At the GGA-PBE level, Ti₂Pb₂P₃Cl₃ (P-6m2, hexagonal) (at 0.5 GPa) shows an a-axis lattice constant of 6.334 Å, a lattice parameter c of 6.060 Å, a theoretical density of 5.595 g/cc, an average nearest-neighbour interatomic distance of 2.638 Å, a shortest center-to-vertex distance in the Pb coordination polyhedron of 3.167 Å and a first-shell Pb bond distance (max.) of 3.883 Å.

According to GGA-PBE, La2Ge (P63/mmc) has a frequency of the lowest Γ-point optical mode (negative values denote imaginary frequencies) of 49.59 cm^-1.

According to r2SCAN+rVV10, Cd2NF (P-3m1) has a density of states N(E) averaged over approximately EF ± 0.2 eV of 0.183 states/eV per atom and a ⟨vF⟩ of 2.087 10⁵ m/s.

According to GGA-PBE, Pd₂IrV₃ (Pmma, orthorhombic) has an E_f of -0.30 eV/atom.

At the GFN1-xTB (tight binding) level, InGaAlP3 (Cm) (+1.6% biaxial strain in the (100) plane, other dimensions held) shows a ΔE vs. the undeformed cell of 5.902 meV/atom and an average in-plane stress (σxx + σyy)/2 (tensile > 0) of 2.485 GPa.

When unstrained GeO2 (P42/mnm) is measured, the volume is 9.20 Å³/atom (diffraction). At the SevenNet-0 (machine-learned potential) level, α-cristobalite germanium dioxide (+0.5% uniaxial strain along [110]) shows a cell volume per atom of 15.8 Å^3/atom.

At the PET-OMat-S+D3(BJ) (machine-learned potential) level, ordered Cs₀.₅Rb₀.₅GeI₃ (P4/mmm, tetragonal) (remark: without LO-TO splitting) shows a highest optical phonon frequency at Γ of 126 cm^-1.

According to GGA-PBE, ordered Mg₀.₂Zn₀.₈O (R3m, rhombohedral) has a hole effective mass mh* harmonically averaged over directions of 0.582 m_e.

At the GGA-PBEsol level, Mg2Ti3O8 (P63mc) (+0.75% uniaxial strain along [0001]) shows an a-axis lattice constant of 5.895 Å, a lattice parameter c of 9.425 Å, a theoretical density of 3.749 g/cc, an average nearest-neighbour interatomic distance of 1.947 Å, a shortest center-to-vertex distance in the Mg coordination polyhedron of 1.958 Å and a first-shell Mg bond distance (max.) of 2.113 Å.

At the GGA-PBEsol level, Hf2ZrCN2 (P-3m1) shows a computed energy band gap of 0.00 eV.

At the r²SCAN level, BaSrHf2O6 (P4/mmm) (-1% uniaxial strain along [110]) shows a cell volume per atom of 14.1 Å^3/atom.

At the SevenNet-l3i5 (machine-learned potential) level, ScCuRbN₂ (P-4m2, tetragonal) (+2% uniaxial strain along [100]) shows a ΔE vs. the undeformed cell of 1.750 meV/atom and a tension-positive uniaxial stress of 1.470 GPa.